PET-OMat-S (machine-learned potential) predicts that Ga2Ru4ScHf5 (I4/mmm) has a volume of 17.5 A^3/atom.
HSE predicts that BiAgF4 (I41/amd) has a volume of 15.5 A^3/atom.
GGA-PBEsol gives AlGa4P3As2 (R3m) (+3% (10-10) biaxial strain) a volume of 22.1 A^3/atom.
Experimentally, Sc3In (P63/mmc) has a volume of 23.13 Å³/atom (diffraction). PET-OMAD-S (machine-learned potential) predicts that hexagonal Sc3In (P63/mmc) has a volume of 22.3 A^3/atom.
r2SCAN+D3(BJ) predicts that Au5Nb (Cmmm) (-1.6% axial strain in the [001] direction) has a volume of 17.3 A^3/atom.
HSE predicts that BaPtSn3 (I4mm) has a volume of 26.9 A^3/atom.
optB86b-vdW gives Fe3Zn (Pm-3m) a volume of 11.8 A^3/atom.
r²SCAN gives Rb2Cu2HfS4 (C222) (+1.5% uniaxial strain along [001]) a volume of 24.4 A^3/atom.
AM05+U gives Au5Lu (F-43m) a volume of 18.6 A^3/atom.
r²SCAN gives Sn3Ag6Au2Cu (C2/m) a volume of 18.4 A^3/atom.
MS-B86bl predicts that chalcopyrite-type zinc silicon phosphide has a volume of 19.1 A^3/atom.
GGA-PBEsol gives PtHfSrBaO6 (Cm) a volume of 13.2 A^3/atom.
r2SCAN+SOC gives PbBe7S5Se3 (P3m1) a volume of 17.2 A^3/atom.
MACE-MPA-0 (machine-learned potential) gives Cs3H2Br (P-3m1) a volume of 37.4 A^3/atom.
HSE gives Au2AgLiNa2C6 (C2) a volume of 20.2 A^3/atom.
GGA-PBEsol predicts that LiIn3 (I4/mmm) has a volume of 22.5 A^3/atom.
GGA-PBEsol predicts that Ge2SSeTe2 (C2) has a volume of 28.9 A^3/atom.
GGA-PBEsol predicts that Cr5Pb (Cmmm) (remark: doubtful) has a volume of 13.4 A^3/atom.
r2SCAN+D3(BJ) predicts that PoGa2Se4 (I4/m) has a volume of 26.5 A^3/atom.
HSE predicts that MoCa2O5 (C2) (external pressure of 6 GPa) has a volume of 14.1 A^3/atom.
r²SCAN predicts that AgCuPtSb (F-43m) has a volume of 16.9 A^3/atom.
MACE-MPA-0 (machine-learned potential) gives Pb5Sn3O12 (P1) (+0.5% (001) biaxial strain) a volume of 15.7 A^3/atom.
vdW-DF3-opt2 gives YAsV2O8 (I-4m2) a volume of 12.8 A^3/atom.
PBE0 gives FePTe (P21/c) a volume of 16.2 A^3/atom.
PET-OMat-S+D3(BJ) (machine-learned potential) gives ZnCaAsI (R-3m) a volume of 26.8 A^3/atom.
GGA-PBEsol gives SbInO3 (R3c) a volume of 15.0 A^3/atom.
Measurements on unstrained Li2O (Fm-3m) find a volume of 8.23 Å³/atom (diffraction). PET-OMAD-S (machine-learned potential) predicts that anticotunnite lithium oxide (+0.8% axial strain in the [100] direction) has a volume of 7.6 A^3/atom.
r²SCAN predicts that SrCaBiSbO6 (R3) has a volume of 14.4 A^3/atom.
r2SCAN+SOC gives Ga4N2PAs (I-42m) a volume of 15.9 A^3/atom.
MS0 gives Au2InSb (R-3m) a volume of 22.2 A^3/atom.
r²SCAN gives GeSi3 (P-3m1) a volume of 20.7 A^3/atom.
r²SCAN predicts that ZnCdTe2 (P-4m2) has a volume of 31.8 A^3/atom.